Calculated properties

## YOCl, sheet, constrained to the BiOCl lattice
RPBE results
ionization potential: 7.66 eV

## Cs2GeCl6 (Fm-3m)
PBEsol results
static permittivity: 5.8

## ordered Ge0.25Si0.75 (P3m1), biaxially strained by +2.4% in the (0001) plane
PET-OMat-S (machine-learned potential) results
volume: 22.0 Å³ per atom

## Nb3Cr3Ga2 (Pmm2)
PBE results
density of states within about 0.2 eV of the Fermi level: 0.893 states/eV per atom
spin polarisation near the Fermi level: -8.49 %

## TiSnS4 (P3m1), uniaxially strained by -1.5% along [11-20]
SevenNet-0+D3(BJ) (machine-learned potential) results
energy relative to the unstrained cell: 1.482 meV/atom
uniaxial stress, positive in tension: -1.566 GPa

## Pb2CGe (Pmn2_1)
MACE-MPA-0 (machine-learned potential) results
remark: without LO-TO splitting
top optical phonon: 398 cm⁻¹

## PbSiO3 (Pm-3m), constrained to the PbGeO3 lattice
WC results
computed smallest direct gap: 2.234 eV

## HfSi3C4 (P3m1)
PBE results
volume: 11.9 Å³ per atom

## ScBa2NbO6 (P4/mmm), +4.5% biaxial strain in the (001) plane
PBE results
remark: doubtful
hole mass (harmonic mean over directions): 1.734 m_e

## TaW3C2 (P6_3/mmc), biaxially strained by -2.25% in the (10-10) plane
PBEsol results
volume: 12.5 Å³ per atom

## PdTe2, sheet
PBEsol results
lowest optical phonon at the zone centre (negative if imaginary): 63.68 cm⁻¹

## In2AlPSb2 (P3m1)
rSCAN results
remark: doubtful: it includes the strain energy of another functional's geometry
energy of formation: -0.28 eV per atom

## TaW2Mo3C6 (P3m1)
r2SCAN results
energy of formation: -0.23 eV per atom

## Ti8Al4CN3 (P-3m1)
PBE results
lattice constant a: 3.013 Å
lattice constant c: 27.30 Å
density: 4.215 g/cm³
mean distance to the nearest neighbour: 2.277 Å
shortest distance from N to its first shell of neighbours: 2.085 Å
longest distance from N to its first shell of neighbours: 2.092 Å

## Ag2Se (Pn-3m)
PBE0 results
computed band gap: 3.02 eV
measured: Ag2Se (P212121): band gap 0.2 eV (polycrystal)

## Ba4Nb2O9 (P6_3/m), biaxially strained by +1.6% in the (0001) plane
PBEsol results
strain normal to the (0001) plane: -1.772 %

## SrTiRu6Si4 (P6/mmm)
PBE results
density of states within about 0.4 eV of the Fermi level: 0.916 states/eV per atom

## Ga5AlP6 (P3m1), (0001) in-plane biaxial strain of +1%, no out-of-plane cell relaxation
PBE results
lowest optical phonon at the zone centre (negative if imaginary): 49.24 cm⁻¹

## FeMnPdNi (Pmmm), uniaxially strained by -2% along [010]
PBE results
lattice constant a: 3.670 Å
lattice constant b: 3.712 Å
lattice constant c: 3.837 Å
density: 8.764 g/cm³
mean distance to the nearest neighbour: 2.610 Å
shortest distance from Mn to its first shell of neighbours: 2.610 Å

## GeSi2 (C2/m), uniaxially strained by +3% along [100]
Tersoff (force field) results
energy relative to the unstrained cell: 8.187 meV/atom
uniaxial stress, positive in tension: 4.224 GPa

## AlGa2P3 (I-4m2)
GFN1-xTB (tight binding) results
volume: 22.1 Å³ per atom

## HfVO4 (I-4m2)
PBEsol results
density of states within about 0.2 eV of the Fermi level: 0.558 states/eV per atom
spin polarisation near the Fermi level: 95.45 %
largest spin moment on one atom: 0.987 μB

## MnFe2CoB2 (Cm)
PET-OMat-S (machine-learned potential) results
lowest optical phonon at the zone centre (negative if imaginary): 137.7 cm⁻¹

## AlB5N5P (Cm), +2.25% shear strain between [100] and [010]
PBE+D3(BJ) results
energy relative to the unstrained cell: 3.012 meV/atom
shear stress: 3.598 GPa